compound & space group & case & theory & result & experimental value \\
\hline
rock-salt burnt lime & - & - & LDA & Poisson's ratio (Hill average) 0.225; longitudinal speed of sound in a polycrystal 8.293 km/s; transverse speed of sound in a polycrystal 4.940 km/s; elastic Debye temperature 691.2 K & Poisson's ratio = 0.21 (300 K, isotropic average from elastic moduli), longitudinal speed of sound = 7.945 km/s (lime, polycrystal, 298 K, 98% dense, ultrasonic interferometry), transverse speed of sound = 4.92 km/s (298 K), Debye temperature = 654 K (lime, from elastic constants) \\
antifluorite dilithium sulfide & - & - & PBE & Poisson's ratio (Hill average) 0.180; longitudinal speed of sound in a polycrystal 7.182 km/s; transverse speed of sound in a polycrystal 4.486 km/s; elastic Debye temperature 590.4 K & - \\
3C-SiC & F-43m & at 4 GPa & PBEsol & Poisson's ratio (Hill average) 0.183; longitudinal speed of sound in a polycrystal 12.24 km/s; transverse speed of sound in a polycrystal 7.621 km/s; elastic Debye temperature 1155 K & SiC (3C, F-43m) at ambient pressure: Debye temperature = 1200 K (quoted as acoustic-phonon Debye temperature, approximate); SiC (beta, F-43m) at ambient pressure: Poisson's ratio = 0.16 (ceramic, sintered, about 93% dense); SiC (cubic, F-43m) at ambient pressure: longitudinal speed of sound = 11.2 km/s; SiC (phase not stated) at ambient pressure: transverse speed of sound = 7.2 km/s (ceramic, armour-grade tile, density 3.155 g/cm3, ultrasonic) \\
rock-salt caesium bromide & Fm-3m & - & LDA & Poisson's ratio (Hill average) 0.329; longitudinal speed of sound in a polycrystal 2.491 km/s; transverse speed of sound in a polycrystal 1.259 km/s; elastic Debye temperature 119.8 K & CsBr (CsCl structure, Pm-3m): Debye temperature = 123 K (298 K, from Debye-Waller factors, X-ray/neutron diffraction or Mossbauer); CsBr (CsCl type, Pm-3m): longitudinal speed of sound = 2.491 km/s (single crystal, 286 K, Hill average of single-crystal constants, ultrasonic pulse), transverse speed of sound = 1.413 km/s (single crystal, 286 K, Hill average of single-crystal constants, ultrasonic pulse); CsBr (Pm-3m): Poisson's ratio = 0.262 (polycrystal, 260 K, Hill average computed from single-crystal elastic constants) \\
NaCl-type sodium hydride & - & - & PBEsol & Poisson's ratio (Hill average) 0.170; longitudinal speed of sound in a polycrystal 5.948 km/s; transverse speed of sound in a polycrystal 3.751 km/s; elastic Debye temperature 513.1 K & - \\
Sc$_3$PbC & Pm-3m & - & PBEsol & Poisson's ratio (Hill average) 0.188; longitudinal speed of sound in a polycrystal 5.798 km/s; transverse speed of sound in a polycrystal 3.595 km/s; elastic Debye temperature 447.4 K & - \\
fluorite calcium difluoride & - & at 8 GPa & PBE & Poisson's ratio (Hill average) 0.323; longitudinal speed of sound in a polycrystal 7.184 km/s; transverse speed of sound in a polycrystal 3.675 km/s; elastic Debye temperature 523.3 K & CaF2 (Fm-3m) at ambient pressure: longitudinal speed of sound = 6.679 km/s (295.5 K, Hill average of single-crystal constants), Debye temperature = 514 K (single crystal, from elastic constants, low-temperature single-crystal elastic constants); CaF2 (fluorite, Fm-3m) at ambient pressure: Poisson's ratio = 0.29, transverse speed of sound = 3.62 km/s (isotropic polycrystal average) \\
NaCl-type calcium monotelluride & - & - & PBEsol & Poisson's ratio (Hill average) 0.241; longitudinal speed of sound in a polycrystal 4.084 km/s; transverse speed of sound in a polycrystal 2.385 km/s; elastic Debye temperature 250.0 K & - \\
rock-salt barium monotelluride & Fm-3m & - & LDA & Poisson's ratio (Hill average) 0.271; longitudinal speed of sound in a polycrystal 3.359 km/s; transverse speed of sound in a polycrystal 1.882 km/s; elastic Debye temperature 181.4 K & - \\
Li$_2$O (dilithium oxide) & Fm-3m & - & PBEsol & Poisson's ratio (Hill average) 0.166; longitudinal speed of sound in a polycrystal 9.379 km/s; transverse speed of sound in a polycrystal 5.937 km/s; elastic Debye temperature 970.7 K & - \\
rock-salt caesium chloride & - & - & LDA & Poisson's ratio (Hill average) 0.330; longitudinal speed of sound in a polycrystal 2.836 km/s; transverse speed of sound in a polycrystal 1.428 km/s; elastic Debye temperature 141.7 K & CsCl (CsCl structure, Pm-3m): longitudinal speed of sound = 2.839 km/s (polycrystal, derived from elastic constants and density, VRH average), Debye temperature = 174 K (0 K, calorimetric, low-temperature limit, low-temperature specific heat); CsCl (CsCl type, Pm-3m): transverse speed of sound = 1.586 km/s (298 K, Hill average from single-crystal constants, ultrasonic pulse); CsCl (cubic, Pm-3m): Poisson's ratio = 0.27 (293 K, polycrystal average from single-crystal data) \\
fluorite cadmium difluoride & - & - & LDA & Poisson's ratio (Hill average) 0.371; longitudinal speed of sound in a polycrystal 5.118 km/s; transverse speed of sound in a polycrystal 2.319 km/s; elastic Debye temperature 335.8 K & Poisson's ratio = 0.358 (fluorite, 295 K, Hill average of single-crystal constants, ultrasonic pulse), longitudinal speed of sound = 4.829 km/s (fluorite, 295 K, Hill average of single-crystal constants, ultrasonic pulse), transverse speed of sound = 2.274 km/s (fluorite, 295 K, Hill average of single-crystal constants, ultrasonic pulse), Debye temperature = 328 K \\
B3 zinc monoxide & - & at 6 GPa & PBEsol & Poisson's ratio (Hill average) 0.409; longitudinal speed of sound in a polycrystal 6.047 km/s; transverse speed of sound in a polycrystal 2.368 km/s; elastic Debye temperature 355.6 K & ZnO (P63mc) at ambient pressure: Poisson's ratio = 0.35, longitudinal speed of sound = 6.4 km/s (300 K), transverse speed of sound = 2.84 km/s (Voigt-Reuss-Hill average of measured elastic constants), Debye temperature = 414 K (calorimetric, T→0 limit from published cryogenic heat capacities) \\
Ti$_3$Pt & Pm-3n & - & PBEsol & Poisson's ratio (Hill average) 0.334; longitudinal speed of sound in a polycrystal 5.326 km/s; transverse speed of sound in a polycrystal 2.662 km/s; elastic Debye temperature 357.2 K & - \\
NaCl-type scandium monoantimonide & - & - & PET-OMAD-S (machine-learned potential) & Poisson's ratio (Hill average) 0.271; longitudinal speed of sound in a polycrystal 4.508 km/s; transverse speed of sound in a polycrystal 2.526 km/s; elastic Debye temperature 288.4 K & - \\
cubic aluminium nitride & F-43m & - & PET-OMAD-S (machine-learned potential) & Poisson's ratio (Hill average) 0.253; longitudinal speed of sound in a polycrystal 10.35 km/s; transverse speed of sound in a polycrystal 5.948 km/s; elastic Debye temperature 898.2 K & AlN (P63mc): Poisson's ratio = 0.238 (ceramic, hot pressed, 2 um grains, 1% voids), longitudinal speed of sound = 10.4 km/s, Debye temperature = 950 K; AlN (wurtzite, P63mc): transverse speed of sound = 6333 m/s \\
zinc-blende AlAs & F-43m & - & PBEsol & Poisson's ratio (Hill average) 0.267; Vickers hardness (empirical estimate) 5.995 GPa; longitudinal speed of sound in a polycrystal 5.807 km/s; transverse speed of sound in a polycrystal 3.273 km/s; elastic Debye temperature 382.1 K & Poisson's ratio = 0.26 (zincblende), Knoop hardness = 5 GPa, longitudinal speed of sound = 5.7 km/s (approximate, derived from GaAs/AlAs superlattice line frequencies with elastic model, along growth axis, Raman folded acoustic phonons), Debye temperature = 417 K (cubic, 300 K) \\
half-Heusler LiZnAs & F-43m & - & PBEsol & Poisson's ratio (Hill average) 0.207; longitudinal speed of sound in a polycrystal 4.975 km/s; transverse speed of sound in a polycrystal 3.023 km/s; elastic Debye temperature 387.0 K & - \\
A15 Mo$_3$Ge & - & - & PET-OMAD-S (machine-learned potential) & Poisson's ratio (Hill average) 0.278; longitudinal speed of sound in a polycrystal 6.246 km/s; transverse speed of sound in a polycrystal 3.463 km/s; elastic Debye temperature 468.2 K & Debye temperature = 510 K (polycrystal, calorimetric, low-temperature specific heat) \\
zinc-blende gallium monophosphide & F-43m & - & PBEsol & Poisson's ratio (Hill average) 0.242; Vickers hardness (empirical estimate) 7.956 GPa; longitudinal speed of sound in a polycrystal 6.104 km/s; transverse speed of sound in a polycrystal 3.561 km/s; elastic Debye temperature 432.4 K & Poisson's ratio = 0.31 (single crystal), Knoop hardness = 964 kgf/mm² (zincblende), longitudinal speed of sound = 6.32 km/s (298 K), transverse speed of sound = 3.75 km/s, Debye temperature = 468 K (zincblende) \\
C15 CaIr2 & Fd-3m & - & PBEsol & Poisson's ratio (Hill average) 0.336; longitudinal speed of sound in a polycrystal 4.552 km/s; transverse speed of sound in a polycrystal 2.264 km/s; elastic Debye temperature 291.2 K & - \\
Re$_3$Ga & Pm-3n & - & PBEsol & Poisson's ratio (Hill average) 0.354; longitudinal speed of sound in a polycrystal 4.964 km/s; transverse speed of sound in a polycrystal 2.362 km/s; elastic Debye temperature 324.7 K & - \\
antifluorite dimagnesium plumbide & - & - & PBEsol & Poisson's ratio (Hill average) 0.247; longitudinal speed of sound in a polycrystal 3.640 km/s; transverse speed of sound in a polycrystal 2.108 km/s; elastic Debye temperature 233.6 K & Poisson's ratio = 0.21, Debye temperature = 275 K (from elastic constants, from measured elastic constants) \\
zinc-blende gallium monoarsenide & F-43m & at 3 GPa & PBEsol & Poisson's ratio (Hill average) 0.273; longitudinal speed of sound in a polycrystal 5.084 km/s; transverse speed of sound in a polycrystal 2.841 km/s; elastic Debye temperature 336.9 K & GaAs (F-43m) at ambient pressure: Poisson's ratio = 0.24, longitudinal speed of sound = 5.24 km/s, transverse speed of sound = 3.35 km/s (single crystal, 300 K, piezoelectrically active shear mode); GaAs (zincblende, F-43m) at ambient pressure: Debye temperature = 345 K (0 K, from elastic constants) \\
rock-salt strontium monosulfide & - & at 2 GPa & PBEsol & Poisson's ratio (Hill average) 0.250; longitudinal speed of sound in a polycrystal 5.359 km/s; transverse speed of sound in a polycrystal 3.092 km/s; elastic Debye temperature 346.6 K & - \\
La$_3$ScN & Pm-3m & - & r2SCAN & Poisson's ratio (Hill average) 0.269; longitudinal speed of sound in a polycrystal 4.184 km/s; transverse speed of sound in a polycrystal 2.353 km/s; elastic Debye temperature 257.2 K & - \\
B1 scandium monophosphide & - & - & PBEsol & Poisson's ratio (Hill average) 0.235; longitudinal speed of sound in a polycrystal 7.470 km/s; transverse speed of sound in a polycrystal 4.394 km/s; elastic Debye temperature 552.0 K & - \\
zinc-blende cadmium(II) selenide & - & - & PBEsol & Poisson's ratio (Hill average) 0.365; longitudinal speed of sound in a polycrystal 3.611 km/s; transverse speed of sound in a polycrystal 1.666 km/s; elastic Debye temperature 183.5 K & CdSe (P63mc): Poisson's ratio = 0.37, longitudinal speed of sound = 3.63 km/s, Debye temperature = 182 K; CdSe (hexagonal, class 6mm, P63mc): transverse speed of sound = 1540 m/s (piezoelectrically stiffened shear mode v4D) \\
rock-salt NaF & Fm-3m & - & PBEsol & Poisson's ratio (Hill average) 0.235; longitudinal speed of sound in a polycrystal 5.749 km/s; transverse speed of sound in a polycrystal 3.384 km/s; elastic Debye temperature 482.5 K & Poisson's ratio = 0.24 (cubic, polycrystal, 293 K), longitudinal speed of sound = 5.66 km/s (rock salt, polycrystal), transverse speed of sound = 3.33 km/s (cubic, single crystal, 298 K), Debye temperature = 492 K (NaCl structure, from elastic constants, near 0 K) \\
cubic boron monoarsenide & - & -0.8% biaxial strain in the (111) plane & PBEsol & Poisson's ratio (Hill average) 0.158; longitudinal speed of sound in a polycrystal 7.803 km/s; transverse speed of sound in a polycrystal 4.974 km/s; elastic Debye temperature 686.0 K & unstrained BAs (cubic, F-43m): Poisson's ratio = 0.22; unstrained BAs (zincblende, F-43m): Debye temperature = 800 K \\
rock-salt magnesium selenide & Fm-3m & +3% uniaxial strain along [110] & PBEsol & Poisson's ratio (Hill average) 0.217; longitudinal speed of sound in a polycrystal 5.296 km/s; transverse speed of sound in a polycrystal 3.182 km/s; elastic Debye temperature 382.5 K & - \\
LiI & Fm-3m & - & PBEsol & Poisson's ratio (Hill average) 0.228; longitudinal speed of sound in a polycrystal 3.151 km/s; transverse speed of sound in a polycrystal 1.871 km/s; elastic Debye temperature 209.1 K & Poisson's ratio = 0.261 (rock salt, single crystal, 295 K, Hill average of single-crystal constants, ultrasonic pulse), longitudinal speed of sound = 2.85 km/s (298 K), transverse speed of sound = 1.608 km/s (isotropic speed), Debye temperature = 176 K (from elastic constants) \\